Calculated properties

MACE-MPA-0 (machine-learned potential) gives ZrAgGa in I4mm a lowest optical phonon at the zone centre (negative if imaginary) of 105.0 cm⁻¹.
SevenNet-0 (machine-learned potential) gives ThNF (thorium nitride fluoride) in R-3m, No. 166 (+1.5% biaxial strain in the (0001) plane) an energy relative to the unstrained cell of 5.363 meV/atom and a mean in-plane stress, positive in tension of 3.532 GPa.
DFT (PBEsol) gives Ba2Ca8ZnCd in I4/mmm, No. 139 an energy of formation of -0.07 eV per atom.
r2SCAN meta-GGA predicts that CaMn2P2 in P21/m (remark: doubtful) has a volume of 17.9 Å³ per atom.
DFT (PBEsol) predicts that Ag2Ga2S3Te in C2, No. 5 has a bulk modulus of 63 GPa.
HSE06 hybrid DFT gives Cu2HgGeSe2Te2 in Fmm2, No. 42 (+1.6% biaxial strain in the (010) plane) (remark: doubtful) a calculated band gap of 0.37 eV.
HSE12 gives Mn2FeGa in F-43m (remark: doubtful) a volume of 15.6 Å³ per atom.
HSE06 hybrid DFT gives Fe3PtPd2 in Cmmm, No. 65 (remark: doubtful: it relaxed to a cell whose proportions differ from the given one's by over 8%) a volume of 14.4 Å³ per atom.
GAM gives Al4N3P in Cm, No. 8 (+0.75% shear strain between [010] and [100]) a calculated band gap of 0.83 eV.
HSE06 hybrid DFT predicts that V2Fe in P-3m1 (at 2.5 GPa) has a density of states within about 0.2 eV of the Fermi level of 0.253 states/eV per atom.
DFT-LDA gives Pb2CdSnS4 in R-3m, No. 166 a volume of 22.9 Å³ per atom.
SG4 predicts that zinc-blende ZnTe (-2.4% uniaxial strain along [110]) has a volume of 27.6 Å³ per atom. In the lab, unstrained ZnTe (F-43m) shows a volume of 28.08 Å³/atom (diffraction).